Simulation summary

Q: What does HISS give for MoSi2-type Au₂Al (space group I4/mmm)?
A: The computed Eg is 0.00 eV.
When Au2Al (phase not stated) is measured, the band gap is 0 eV (metallic, no gap).

Q: What does PET-MAD-S 1.6 (machine-learned potential) give for a Ge-for-Cu substitution in intermetallic Cu₂Al₃ (space group P3̄m1) (1 in every 12 substituted)?
A: The ΔE_sub is 1.93 eV.

Q: What does PBEsol give for a neutral missing Co atom (site 2 of 2) in intermetallic Co₂NiCu (space group I4̄m2) (supercell size: 32 atoms, reference: pure elements)?
A: The formation energy E_f is 1.75 eV.

Q: What does r²SCAN give for a neutral missing Co atom (next to 8 Co) in intermetallic Fe₃Co₅ (space group R3̄m) (32-atom supercell)?
A: The average outward displacement of the defect's nearest neighbors is 0.002 Å and the maximum host-atom displacement is 0.025 Å.

Task: estimate the PET-OMat-S (machine-learned potential) result for a neutral missing Cl atom in PbFCl-type YOCl (supercell size: 24 atoms, reference: pure elements).
Answer: formation energy E_f 3.92 eV

Q: What does MACE-MPA-0 (machine-learned potential) give for a neutral Al interstitial in InGa₅AlSb₇ (indium gallium aluminum antimonide) (space group Cm) (supercell size: 28 atoms, reference: pure elements)?
A: The formation energy E_f is 1.49 eV.

Q: What does PBEsol give for intermetallic YZrTiNi₉ (space group R3m)?
A: The E_f is -0.41 eV atom⁻¹.

Q: What does EV93 give for intermetallic La₂Rh₂Pd (101) (space group P4/mbm) (film thickness 12.0 Å)?
A: The E_vac − EF is 2.32 eV.

Task: estimate the r²SCAN result for a (110)-oriented surface of Ti₂Pt₂GaSb (titanium platinum gallium antimonide) (space group I4̄2d) (film thickness 10.7 Å).
Answer: VBM depth below vacuum 4.24 eV

Task: estimate the r2SCAN+D3(BJ) result for a Cl-for-O substitution (6-fold site) in orthorhombic La₂CuO₄ (1 in every 16 substituted).
Answer: N(E) within ~0.4 eV of EF 0.126 states/eV per atom

Q: What does HSEsol give for the (101) surface of RhAuIn4 (space group P4/mmm) (7.4 Å film)?
A: The E_vac − EF is 4.13 eV.

Task: estimate the HISS result for LiAlSi₂O₆ (001) (space group C2/c) (film thickness 9.8 Å).
Answer: computed direct band gap 6.075 eV

Q: What does MS0 give for Cd₃Zn₃Se₅Te (space group Cm) (remark: doubtful: it includes the strain energy of another functional's geometry)?
A: The E_f is -0.60 eV atom⁻¹.

Q: What does r²SCAN give for a Zr-for-Hf substitution in AlB2-type HfB₂ (1 in every 8 substituted)?
A: The a-axis length is 3.140 Å, the unit cell dimension c is 3.489 Å, the avg. dopant–NN distance (12 neighbors) is 2.524 Å and the relative change in mean atomic volume is 0.516 %.

Q: What does r2SCAN+rVV10 give for a neutral missing O atom (next to 1 Hf and 1 Mn) in Ba₃Hf₂MnO₉ (barium hafnium manganese oxide) (space group P3̄m1) (30-atom supercell)?
A: The total spin moment per cell is 8 μ_B and the largest atomic spin magnetic moment is 3.368 μ_B.

Q: What does HSE06 give for scheelite-type YVO₄?
A: The computed direct band gap is 4.534 eV.
In the lab, YVO4 (zircon, I41/amd) shows a band gap of 3.8 eV (single crystal, optical absorption and reflectance).